Calculated properties

[PET-OMat-S+D3(BJ) (machine-learned potential)] ordered GaTe0.5Se0.5, 2D sheet, +4.5% uniaxial strain along the shortest lattice vector (remark: without LO-TO splitting): highest zone-center phonon frequency = 281 cm⁻¹
[PET-MAD-S 1.6 (machine-learned potential)] AgK2Br3 in P-3m1, #164: shear modulus (Hill average) = 7.47 GPa, Young's modulus (Hill average) = 20.16 GPa, elastic constant C11 = 29.56 GPa, elastic constant C12 = 19.54 GPa, elastic constant C13 = 17.78 GPa, elastic constant C33 = 30.51 GPa
[DFT-PBE] ordered Ga0.5Al0.5Bi in P3m1, #156, uniaxially strained by -3% along [0001]: volume = 33 Å³ per atom
[DFT (LDA)] TlYBr4 in Cmmm, #65, uniaxially strained by +2.25% along [001]: calculated smallest direct gap = 2.492 eV
[DFT-PBEsol] NaCl-type SrS, uniaxially strained by +3% along [001] (remark: without LO-TO splitting): highest zone-center phonon frequency = 189 cm⁻¹ [expt.: unstrained SrS (Fm-3m): zone-centre TO phonon = 185 cm⁻¹]
[DFT (LDA)] Ca2Si2S3Te3 in C2/m, #12: volume = 23 Å³ per atom
[DFT-r2SCAN] Mn2CoFe in P4/mmm (remark: doubtful): formation energy = 0.0 eV per atom
[DFT-HSE06] ordered Si0.5Ge0.5 in Pm, #6: calculated band gap = 0.9 eV [expt.: Si0.5Ge0.5 (alloy, amorphous): optical gap = 1.43 eV (film, hydrogenated a-Si,Ge:H, about 50 at.% Ge, magnetron sputtered, Tauc plot)]
[DFT-PBE] rock-salt HfN in Fm-3m: density of states within about 0.2 eV of the Fermi level = 0.302 states/eV per atom, mean Fermi velocity = 10.99 10⁵ m/s, shear modulus (Hill average) = 162.6 GPa, Young's modulus (Hill average) = 406.2 GPa, elastic constant C11 = 584.9 GPa, elastic constant C12 = 112.2 GPa [expt.: shear modulus = 141 GPa (isotropic average), Young's modulus = 420 GPa (ceramic, 298 K, stoichiometric, porosity unknown), C11 = 679 GPa (295 K, neutron scattering), C12 = 119 GPa (rock salt)]
[DFT-PBE] IrCo3Si4 in R3, -3% biaxial strain in the (0001) plane: strain normal to the (0001) plane = 2.701 %
[PW91] ilmenite-type NiMnO3, +4.5% uniaxial deformation along [1-100], cell otherwise fixed (remark: not the ground state): net magnetic moment = 1.0 μB per atom [expt.: unstrained NiMnO3 (R-3): saturation moment per atom = 0.088 μB (298 K, room temperature, not ground state)]
[DFT-PBEsol] Pt5AgCu3Al3 in P2/m: formation energy = -0.6 eV per atom